DFT results

[r²SCAN+rVV10] GeBi2Te4 (R-3m), +1.5% uniaxial strain along [1-100], other dimensions held (remark: without LO-TO splitting): highest phonon wavenumber at q = 0 (without LO–TO splitting) = 150 cm⁻¹ [measured: unstrained GeBi2Te4 (R-3m): highest zone-centre phonon = 152 cm⁻¹ (single crystal, 300 K, Raman scattering)]
[LAK] ordered W0.5Mo0.5Pt (Pmmm, #47), at the lattice parameters of WMoRh2: electronic DOS in a window of about ±0.2 eV centered on the Fermi energy = 0.878 states/eV per atom
[PET-OMat-S (machine-learned potential)] CuLiSe (F-43m, #216): Voigt–Reuss–Hill shear modulus = 25.96 GPa, E_VRH = 69.01 GPa, elastic tensor component C11 = 91.03 GPa, elastic tensor component C12 = 55.56 GPa, elastic tensor component C44 = 33.51 GPa, Hill-averaged Poisson ratio = 0.329
[r²SCAN] CuMn2O6Sn (R3, #146): ΔHf = -1.65 eV per atom
[vdW-DF3-opt1] Cu4W (C2/m, #12): cell volume per atom = 12.6 Å3/atom
[PBEsol] Sc2Mn3Fe (R-3m): S-wave velocity of the polycrystalline material = 2.746 km s⁻¹, θD from the mean sound velocity = 388.2 K
[GFN1-xTB (tight binding)] zirconium trisulfide (P21/m, #11), +2.25% strain along [100], no Poisson relaxation (remark: doubtful: it relaxed to a cell whose proportions differ from the given one's by over 8%): E_strain = 2.864 meV/atom, uniaxial tensile stress (negative in compression) = 2.001 GPa
[r²SCAN] Al2Ga2InP5 (R3m, #160): calculated minimum direct energy gap = 1.714 eV
[PET-OMAD-S (machine-learned potential)] BrCl5In2Tl2 (P1, #1): S-wave velocity of the polycrystalline material = 0.865 km s⁻¹, θD from the mean sound velocity = 92.33 K
[optB86b-vdW] CaSb2Ti (R3m, #160): electronic DOS in a window of about ±0.2 eV centered on the Fermi energy = 0.465 states/eV per atom, average band velocity magnitude at EF = 3.647 10⁵ m/s
[MACE-MPA-0 (machine-learned potential)] Ga2Al2As3Sb (Cmm2): K0 = 62 GPa
[r²SCAN] Ga2GdIr2 (I4/mmm, #139), ε_[001] = -1%, uniaxial: magnetization M = 1.45 μB per atom
[r²SCAN+D4+SOC] AgRbS2Zn (C2/c, #15): hole effective mass (harmonic mean over directions) = 0.449 m0
[r²SCAN] HgAlSbTe (R3m): ΔHf = -0.24 eV per atom
[SevenNet-0+D3(BJ) (machine-learned potential)] As3Ba4BiO10 (P1, #1) (remark: without LO-TO splitting): highest phonon wavenumber at q = 0 (without LO–TO splitting) = 683 cm⁻¹
[r²SCAN] wurtzite MgSe (P63mc), +3.6% biaxial strain in the (11-20) plane, other dimensions held: nearest-neighbor distance averaged over all atoms = 2.623 Å, minimum first-shell coordination distance d_min of Se = 2.623 Å, maximum distance from Se to its first-shell neighbors = 2.648 Å